DFT results

[OFR2] YCoSi [P4/nmm]: volume = 17.0 Å³/atom
[PET-OMAD-S+D3(BJ) (machine-learned potential)] MgZn₂Te₃ [P31m]: volume = 28.6 Å³/atom
[r²SCAN] BaSnSb2O8 [P-3m1]: volume = 17.8 Å³/atom
[GGA-PBEsol] ordered Mg₀.₇₅Hg₀.₂₅S [Cmmm]: volume = 18.3 Å³/atom
[optPBE-vdW] Lu₃Bi₂SbO₆ [C2/m]: volume = 17.9 Å³/atom
[SG4] Nb6Mo3W [Amm2]: volume = 16.6 Å³/atom
[PET-OMAD-S+D3(BJ) (machine-learned potential)] K₄ZnSb₂ [R-3m], biaxially strained by +1% in the (10-10) plane: volume = 38.9 Å³/atom
[r²SCAN] ordered PtS₀.₅Se₀.₅ [P-4m2]: volume = 20.1 Å³/atom
[GGA-PBEsol] TaCu₂Zn₃ [P4/mmm]: volume = 13.3 Å³/atom
[GGA-PBEsol] BaAu₂O₂ [I4₁/amd]: volume = 18.5 Å³/atom
[MACE-MPA-0 (machine-learned potential)] hcp Ru [P63/mmc], +3% uniaxial strain along [0001]: volume = 14.1 Å³/atom [measured: unstrained Ru (P63/mmc): volume 13.55 Å³/atom (diffraction)]
[GGA-PBEsol] Zn₅S₃SeTe [R3m], biaxially strained by +1.5% in the (10-10) plane: volume = 21.8 Å³/atom
[rev-vdW-DF2] ordered GaSe₀.₅S₀.₅ [R3m]: volume = 23.2 Å³/atom
[Stillinger-Weber (force field)] Cd₃Hg₂S₄Te [Imm2]: volume = 26.5 Å³/atom
[r²SCAN] ordered InAs₀.₈Sb₀.₂ [R3m], uniaxial strain ε = -1.5% along [11-20]: volume = 29.6 Å³/atom
[LDA] Sc2S3 [C2/m]: volume = 19.6 Å³/atom